Simulation summary

DFT-PBEsol gives a neutral C vacancy defect (v_C) in trigonal Na2PdC2 (P-3m1) (simulation box of 30 atoms) (remark: doubtful) a calculated largest gap near EF of 0.386 eV. As measured, undoped Na2PdC2 (P-3m1) has a smallest direct gap of 2.09 eV (powder, diffuse reflectance).
DFT (LDA) gives a neutral Cs vacancy defect (v_Cs) (site 1 of 4) in trigonal Cs4WSeO6 (P3) (simulation box of 36 atoms) a calculated largest gap near EF of 2.306 eV and a calculated energy of the lowest unoccupied state relative to the highest occupied state of 0.000 eV.
vdW-DF gives a neutral H interstitial in MoWSe4 (P-6m2) (24-atom cell) a calculated largest gap near EF of 0.575 eV and a calculated energy of the lowest unoccupied state relative to the highest occupied state of 0.000 eV. In experiments on Mo0.5W0.5Se2 (monolayer, P63/mmc), the optical gap is 1.63 eV (monolayer, 12 K, photoluminescence).
HSE06@PBE predicts that a neutral Li interstitial in Li2ClBr (P4/mmm) (32-atom cell) has a calculated largest gap near EF of 4.920 eV, a calculated energy of the lowest unoccupied state relative to the highest occupied state of 1.302 eV, a total spin moment ms of the cell of 1 μ_B and a max. atomic spin moment ms of 0.058 μ_B.
PBE+D3 predicts that Cd substituting for Zn in Li4Zn4As3P (P-43m) (1 in 8) has a calculated largest gap near EF of 0.832 eV and a calculated energy of the lowest unoccupied state relative to the highest occupied state of 0.832 eV.
DFT-PBEsol predicts that a Cl-on-O substitution (Cl_O) (site 2 of 3) in orthorhombic barium metatantalate (Pbam) (with 8.33% chlorine) has a calculated largest gap near EF of 2.425 eV and a calculated energy of the lowest unoccupied state relative to the highest occupied state of 0.000 eV. In the lab, undoped BaTa2O6 (orthorhombic) shows a band gap of 4.1 eV.
PBE+D3(BJ) gives a neutral Sb vacancy (site 6 of 6) in Sb6SeTe8 (P1) (30-atom cell) (remark: doubtful: the moment doesn't fit the electron count, so bands are partly filled on this k-mesh) a calculated largest gap near EF of 0.425 eV and a calculated energy of the lowest unoccupied state relative to the highest occupied state of 0.000 eV.
DFT (LDA) gives neutral antisite Sb on the Sc sublattice (Sb_Sc) in half-Heusler ScNiSb (simulation box of 48 atoms) a calculated largest gap near EF of 0.247 eV and a calculated energy of the lowest unoccupied state relative to the highest occupied state of 0.247 eV. In experiments on undoped ScNiSb (F-43m), the band gap is 0.38 eV (Arrhenius fit of resistivity).